Computed values

r²SCAN run on SrCaO2 (R-3m) finished: bulk modulus B = 104 GPa
r2SCAN (on a learned potential's structures, which DFT didn't relax again where its forces were small, with any size correction from that potential's own relaxations) run on MnCa5O6 (C2/m), ion: O, by: vacancy, directions: 1 finished: V_O hopping barrier E_mig for the easiest percolating pathway = 1.40 eV
r²SCAN run on PtMnO4 (P21/c) finished: mean atomic volume = 9.9 Å³/atom
r²SCAN run on Mg (Im-3m), (001) surface finished: work function φ = 3.45 eV; vs measured: Mg (hcp, P63/mmc): work function = 3.66 eV
G0W0@r2SCAN run on scheelite-type CaMoO4 (I41/a) finished: calculated G₀W₀ gap = 5.67 eV; vs measured: band gap = 4.76 eV (single crystal, optical absorption edge)
r2SCAN+rVV10 run on SnRhCuS4 (Imma) finished: mean atomic volume = 18.4 Å³/atom
r²SCAN run on FeNi2O4 (Fd-3m) finished: shear elastic modulus = 60 GPa, tensile modulus = 163 GPa
the study of a defect (r2SCAN, against HSE06's band edges) run on Ca3Si2P4 (P21/c), Co substituting for Si finished: defect formation energy E_f (E_F at midgap, most favorable chemical potentials) = 1.37 eV
r²SCAN run on Hf5N4 (P-3m1), spin polarization neglected finished: shear elastic modulus = 149 GPa, tensile modulus = 372 GPa
r2SCAN+rVV10 run on HgLi2SBr2 (100) surface (Cmc21) (remark: from the mean of two faces 0.3 eV apart; about 0.4 eV more on a face of like energy) finished: EA (semi-local DFT) = 2.96 eV, IE (semilocal DFT) = 6.77 eV
r2SCAN+U+rVV10 run on CdNbOF5·4H2O (P21) finished: shear elastic modulus = 13 GPa, tensile modulus = 33 GPa
the study of adsorption in HSE06+D4 (starting from r2SCAN+rVV10's structures) run on In2GeTe (110) surface (I-42d) finished: energy change on hydrogen adsorption using the HSE06 hybrid functional with Grimme's D4 dispersion = 0.19 eV